compound & symmetry & system & theory & E$_{f}$ [eV per atom] & measured \\
\hline
Cu$_{64}$O & Fm-3m & NSP calculation & DFT (r2SCAN) & 0.00 & - \\
Ta$_{12}$Zr$_{12}$C$_{18}$F & C2/m & NSP calculation & DFT (r2SCAN) & -0.90 & - \\
Cu$_{2}$CaO$_{4}$ & I4$_{1}$/a & - & DFT (r2SCAN) & -1.50 & - \\
LiAuI4 & P21/c & - & r2SCAN+rVV10 & -0.50 & - \\
Ni$_{3}$Sc$_{2}$Ge$_{5}$ & Ibam & - & DFT (r2SCAN) & -0.51 & - \\
Er4SiTe3 & Cmmm & - & DFT (r2SCAN) & -1.42 & - \\
Na3Ir4Ge4 & I-43m & - & DFT (PBEsol) & -0.28 & - \\
Zn2TaN3 & Cmc21 & no spin & hybrid DFT (HSE06) & -0.57 & - \\
GaNi$_{3}$Nd$_{4}$ & Pmm2 & - & DFT (r2SCAN) & -0.35 & - \\
Sn$_{8}$Pd$_{40}$NbY$_{7}$ & I4/mmm & - & DFT (r2SCAN) & -0.68 & - \\
Sc$_{3}$SiTe$_{2}$ & P-3m1 & - & DFT (r2SCAN) & -1.16 & - \\
Ac$_{2}$Ra$_{2}$O$_{5}$ & Cmce & - & hybrid DFT (HSE06) & -2.87 & - \\
Sn$_{3}$NaTe$_{4}$ & Cmmm & - & r2SCAN+rVV10 & -0.43 & - \\
SmCoB & P4/nmm & - & DFT (r2SCAN) & -0.42 & - \\
Sr$_{8}$Li & I4/mmm & - & DFT (r2SCAN) & 0.04 & - \\
Ni$_{4}$Sc$_{5}$Ge$_{6}$ & Immm & - & DFT (r2SCAN) & -0.79 & - \\
Ca$_{4}$TbO(BO$_{3}$)$_{3}$ (terbium calcium oxyborate) & Cm & - & DFT (r2SCAN) & -3.24 & - \\
MoTa$_{2}$O$_{6}$ & P-31m & - & r2SCAN+U & -2.73 & - \\
SrWO$_{4}$ (strontium tungstate) & P4/nbm & - & r2SCAN+rVV10 & -2.88 & SrWO4 (I41/a): formation enthalpy -1639 kJ/mol, or -2.832 eV/atom (298 K, Barin's thermochemical tables) \\
Ba3SrRu2O9 & C2/c & - & r2SCAN+rVV10 & -2.38 & - \\
Ni$_{32}$BeN$_{16}$ & I4/mmm & NSP calculation & DFT (r2SCAN) & 0.12 & - \\
MoTe2 & P21/m & - & r2SCAN+rVV10 & -0.29 & formation enthalpy -84 kJ/mol (powder, 298.15 K, quoted from O'Hare and Hope) \\
Hf2InC MAX phase & P63/mmc & - & DFT (PBEsol) & -0.77 & - \\
SrLi$_{11}$ & I4$_{1}$/amd & - & DFT (r2SCAN) & 0.01 & - \\